* alpha-MgH₂ (space group P4₂/mnm, #136), pressure: 4 GPa: PBE0 theoretical bandgap 5.67 eV
* gray selenium (Se): PBE+SOC theoretical bandgap 0.32 eV [observed: band gap = 1.8 eV (298 K)]
* ordered W₀.₇₅Mo₀.₂₅O₃ (space group P4, #75), -1% isotropic strain within the (001) plane: HSE06@PBE theoretical bandgap 2.35 eV
* Ti₄VC₂N₃ (space group R3m, #160): r2SCAN electronic density of states near the Fermi level (within about 0.2 eV) 0.397 states/eV per atom
* h-BN, uniaxial [11̄00] strain of +1.5%: rev-vdW-DF2 V/N 9.0 Å3/atom [observed: unstrained BN (P63/mmc): volume = 9.04 Å³/atom (diffraction)]
* CaZnNI (space group R3m, #160): r2SCAN+SOC (remark: doubtful: it includes the strain energy of another functional's geometry) formation enthalpy -0.71 eV per atom
* WTiS3Se (space group P3m1): r2SCAN+rVV10 electronic density of states near the Fermi level (within about 0.2 eV) 0.262 states/eV per atom
* TaSi₅C₆ (space group P3m1, #156): PET-OMat-S (machine-learned potential) V/N 11.1 Å3/atom
* VPt₃Se₈ (vanadium platinum selenide) (space group P3̄m1, #164), +2% strain along the [11̄00] axis, no transverse cell relaxation: PBE+D3(BJ) average nearest-neighbor distance ⟨dNN⟩ 2.525 Å, d_min(Pt–first shell) 2.511 Å, first-shell Pt bond distance (max.) 2.544 Å
* CdSO₄ (space group I4̄, #82): PBE theoretical Eg^dir 4.147 eV
* NbSSe, 2D form, uniaxial ΔL/L0 = +4.5% along the in-plane direction orthogonal to a shortest lattice vector: CHGNet 0.3.0 (machine-learned potential) elastic strain energy 7.404 meV atom⁻¹, uniaxial stress (tension positive) 1.808 N/m
* NiGeC (space group F4̄3m, #216), in the NiSiC lattice: PBEsol net magnetization 0.00 Bohr magnetons per atom
* Sr₂Zr₂SSe₅ (space group Amm2, #38): PBE formation enthalpy -1.50 eV per atom
* orthorhombic perovskite BaTiO₃, uniaxial [100] strain of +1.5%: PBE (remark: without LO-TO splitting) highest phonon wavenumber at q = 0 (without LO–TO splitting) 532 1/cm [observed: unstrained BaTiO3 (Amm2): highest zone-centre phonon = 532 cm⁻¹ (Raman scattering)]
* ordered Mg₀.₂₅Zn₀.₇₅O (space group P3m1, #156), -1.5% isotropic strain within the (101̄0) plane: PBE a-axis lattice constant 3.319 Å, lattice parameter c 20.73 Å, theoretical density 4.853 g/cc, average nearest-neighbor distance ⟨dNN⟩ 1.990 Å, d_min(O–first shell) 1.976 Å, first-shell O bond distance (max.) 2.009 Å
* Na₄Ga₄SSe₇ (space group P3m1, #156): vdW-DF-cx theoretical bandgap 0.00 eV
* Cs₂CuMn₃F₁₂ (cesium copper manganese fluoride) (space group R3̄m, #166): PBE+U V/N 16.8 Å3/atom
* ordered PtGe₀.₅Si₀.₅ (space group Pmc2₁, #26), uniaxial [100] strain of +1.6%: PBEsol V/N 15.6 Å3/atom
* HfZrSiGeTe8, sheet, +1% uniaxial strain along a shortest lattice vector: revPBE VBM depth below vacuum 4.73 eV
* 4H-ZnS (space group P63mc): PBEsol formation enthalpy -0.83 eV per atom [observed: ZnS (zincblende, F-43m): formation enthalpy = -206 kJ/mol (298.15 K)]
* ordered Sn₀.₅Ge₀.₅ (space group I4̄m2, #119), uniaxial [110] strain of +1.2%: PBEsol V/N 22.6 Å3/atom
* GePb4C4Sn (space group Imm2): PBEsol theoretical density 8.772 g/cc, average nearest-neighbor distance ⟨dNN⟩ 2.317 Å, a-axis lattice constant 3.758 Å, unit-cell edge length b 3.767 Å, lattice parameter c 28.57 Å, average first-shell bond length around the Pb site 2.303 Å
* ordered Ge₀.₅Si₀.₅O₂ (space group I4̄m2, #119): rigid-ion Morse (force field) V/N 9.6 Å3/atom
* gamma-TiAl (space group P4/mmm), +2% uniaxial strain along [100], other dimensions held: MACE-MPA-0 (machine-learned potential) wavenumber of the lowest-lying optical phonon at the Brillouin zone centre (negative if imaginary) 220.6 1/cm
* ordered CdS₀.₇₅Te₀.₂₅ (space group P3m1, #156), -1.2% isotropic strain within the (0001) plane: Stillinger-Weber (force field) (remark: without LO-TO splitting) highest phonon wavenumber at q = 0 (without LO–TO splitting) 374 1/cm
* Co-Ni-Pd compound Co₃Ni₂Pd (space group P3̄m1, #164): PBE V/N 11.8 Å3/atom
* Lu₄Ti₃O₁₂ (lutetium titanium oxide) (space group R3̄, #148): PW91 (remark: doubtful: it includes the strain energy of another functional's geometry) formation enthalpy -3.42 eV per atom
* Cd3SeTe2 (space group P3m1): PBEsol (remark: doubtful: the gap is so narrow that the bands may be inverted) orientationally averaged effective hole mass (harmonic average) 0.122 m_e
* α-Co₂Si, spin polarization neglected: PBE V/N 10.6 Å3/atom [observed: Co2Si (Pnma): volume = 10.89 Å³/atom (diffraction)]
* Na3LuV2O8 (space group P21/c): r2SCAN largest on-site spin moment 0.000 μ_B
* SnGe₄S₃Te₂ (space group R3m, #160): LDA (remark: doubtful: it includes the strain energy of another functional's geometry) formation enthalpy -0.21 eV per atom
* Mg-Co compound Mg₂Co (space group P6₂22, #180): EAM (force field) (remark: doubtful: it relaxed to a cell whose proportions differ from the given one's by over 8%; without LO-TO splitting) highest phonon wavenumber at q = 0 (without LO–TO splitting) 323 1/cm